Within SevenNet-l3i5 (machine-learned potential), rhombohedral F6GaSc (R-3, rhombohedral) is found to have a cell volume per atom of 14.4 Å³ per atom.

orthorhombic Mg3Pd2Zn (Cmmm, orthorhombic) was studied in PET-OMAD-S (machine-learned potential), where its cell volume per atom equals 16.0 Å³ per atom.

Within PBEsol, Pb3Cd2Te5 (R-3m) is found to have a cell volume per atom of 30.7 Å³ per atom.

Within revTPSS, orthorhombic BN4Sc3 (Imm2, orthorhombic) is found to have a cell volume per atom of 12.5 Å³ per atom.

tetragonal BGa2Hf6 (P4/mmm, tetragonal) was studied in r²SCAN, where its cell volume per atom equals 19.1 Å³ per atom.

Within r2SCAN+D3(BJ), Te3Se4 (C2/m) (at 4.5 GPa) is found to have a cell volume per atom of 26.3 Å³ per atom.

PbCd2Se3 (P21/m) was studied in PET-OMat-S (machine-learned potential), where its cell volume per atom equals 27.1 Å³ per atom.

Within PBEsol, cubic disodium oxide (Fd-3m, cubic) ((111) in-plane biaxial strain of -1%) is found to have a cell volume per atom of 40.6 Å³ per atom. When unstrained Na2O (Fm-3m) is measured, the volume is 14.25 Å³/atom (diffraction).

Within PET-OMat-S (machine-learned potential), tetragonal Cr7V (P4/mmm, tetragonal) is found to have a cell volume per atom of 11.7 Å³ per atom.

Within PET-OMat-S (machine-learned potential), tetragonal GeTa7 (I4/mmm, tetragonal) is found to have a cell volume per atom of 18.0 Å³ per atom.

Within PET-MAD-S 1.6 (machine-learned potential), cubic AgCl6LaRb2 (Fm-3m, cubic) ((110) in-plane biaxial strain of -1.5%) is found to have a cell volume per atom of 32.1 Å³ per atom.

scheelite strontium tungstate (I4_1/a, tetragonal) ((110) in-plane biaxial strain of -1.2%) was studied in HSE06, where its cell volume per atom equals 14.7 Å³ per atom.

orthorhombic Ag2FeS4Sn (Fmm2, orthorhombic) was studied in PBEsol, where its cell volume per atom equals 21.8 Å³ per atom. In experiments on Ag2FeS4Sn (I-42m), the volume is 22.57 Å³/atom (diffraction).

Within PBEsol, Sc2NiGa (P4/mmm) is found to have a cell volume per atom of 16.7 Å³ per atom.

TiB (Pnma) was studied in rVV10, where its cell volume per atom equals 10.7 Å³ per atom. Measurements on TiB (Pnma) find a volume of 10.67 Å³/atom (diffraction).

Within r²SCAN, orthorhombic Si3Ti2V (Amm2, orthorhombic) ((010) in-plane biaxial strain of +1%) is found to have a cell volume per atom of 14.0 Å³ per atom.